Computed values

Within DFT-PBEsol, orthorhombic Ga₃NPAs (space group #44) is found to have a lowest optical-branch frequency at the BZ center (negative for an imaginary mode) of 72.08 cm^-1.
A sheet of GaTe (on the lattice of GaSe) was studied in DFT-PBEsol, where its CBM depth below vacuum equals 3.7 eV.
orthorhombic MnS₂ (space group #62) (-0.8% biaxial strain in the (001) plane) was studied in DFT-PBEsol, where its magnetization M equals 0.0 μB per atom.
orthorhombic RhIrO₄ (space group #65) was studied in MACE-MPA-0 (machine-learned potential), where its lowest optical-branch frequency at the BZ center (negative for an imaginary mode) equals 114.9 cm^-1.
A freestanding sheet of MoSSe was studied in DFT-PBEsol (remark: doubtful), where its CBM depth below vacuum equals 4.3 eV.
When ZnSe (P63mc) is measured, the density is 5.26 g/cm³ (wurtzite, 300 K) and a = 4.003, c = 6.54 Å (single crystal). Within DFT-PBE, wurtzite ZnSe is found to have a mass per unit volume of 5.066 g/cm3, an average nearest-neighbor distance of 2.485 Å, an a of 4.052 Å, a unit cell dimension c of 6.655 Å and an average distance from the Zn site to its 4 nearest neighbors of 2.486 Å.
Within DFT-PBEsol, tetragonal AlNbCo₆ (space group #123) is found to have a magnetization M of 0.2 μB per atom.
Within DFT-PBE, TaRu2Al (space group P4/mmm) (+1.8% shear strain between [100] and [001]) is found to have a density of states within about 0.2 eV of the Fermi energy of 0.240 states/eV per atom, a ⟨v_F⟩ of 4.502 10⁵ m/s, an energy relative to the unstrained structure of 1.633 meV per atom and a shearing stress of 1.950 GPa.